DFT results

With HSE, we obtain for the (110) surface of Nb3Au2 (I4/mmm) (4.8 Å film) a calculated band-gap energy of 0.0 eV. Calculations on trigonal SrAu<sub>2</sub>AgZn<sub>2</sub> (P-3m1, trigonal) with HSE yield a calculated band-gap energy of 0.0 eV. Calculations on monoclinic CdGa<sub>2</sub>GeO<sub>6</sub>(001) (C2/c, monoclinic) (10.5 Å thin film) with HSE yield a calculated band-gap energy of 3.2 eV. Calculations on orthorhombic Ag<sub>3</sub>InSn<sub>2</sub>(010) (Cmcm, orthorhombic) (4.3 Å thin film) with HSE yield a calculated band-gap energy of 0.0 eV. With HSE, we obtain for tetragonal Na<sub>2</sub>CdSnSe<sub>4</sub> (I-42m, tetragonal) a calculated band-gap energy of 2.3 eV. With HSE, we obtain for monoclinic HgSn<sub>3</sub>SbAs (P2<sub>1</sub>/m, monoclinic) a calculated band-gap energy of 0.0 eV. With HISS, we obtain for tetragonal Nb<sub>2</sub>FePd(110) (P4/mmm, tetragonal) (4.0 Å thin film) a calculated band-gap energy of 0.0 eV. With HSE, we obtain for tetragonal Mg<sub>2</sub>AgInSe<sub>4</sub> (I-42m, tetragonal) a calculated band-gap energy of 2.2 eV. Calculations on tetragonal SrCoNiP<sub>2</sub>(100) (I-4m2, tetragonal) (5.7 Å thin film) with HSE yield a calculated band-gap energy of 0.0 eV. Calculations on monoclinic BaCaAuO<sub>2</sub>Cl (P2/m, monoclinic) with GGA-PBEsol yield a calculated band-gap energy of 2.2 eV. With HSE, we obtain for tetragonal ordered MgS<sub>0.5</sub>Se<sub>0.5</sub>(110) (I-42d, tetragonal) (10.2 Å thin film) a calculated band-gap energy of 3.9 eV. Experiment gives Ga (Cmce) a band gap of 0 eV (a metal, no gap). With HSE, we obtain for Ga-III a calculated band-gap energy of 0.0 eV. With DFT-LDA, we obtain for a (010) film of Ga2PSb (about 7 Å thick ({11-20} on the underlying hexagonal axes)) a calculated band-gap energy of 0.0 eV. With HISS, we obtain for cubic Rb<sub>2</sub>LiAlH<sub>6</sub>(110) (Fm-3m, cubic) (5.6 Å thin film) a calculated band-gap energy of 3.5 eV. Calculations on trigonal Cd<sub>3</sub>STe<sub>2</sub>(11-20) (P3m1, trigonal) (8.9 Å thin film) with HSE yield a calculated band-gap energy of 2.2 eV. With r²SCAN, we obtain for orthorhombic Cu<sub>2</sub>HgGeS<sub>2</sub>Te<sub>2</sub>(110) (Fmm2, orthorhombic) (8.7 Å thin film) (remark: doubtful: the gap is so narrow that the bands may be crossed or inverted) a calculated band-gap energy of 0.1 eV.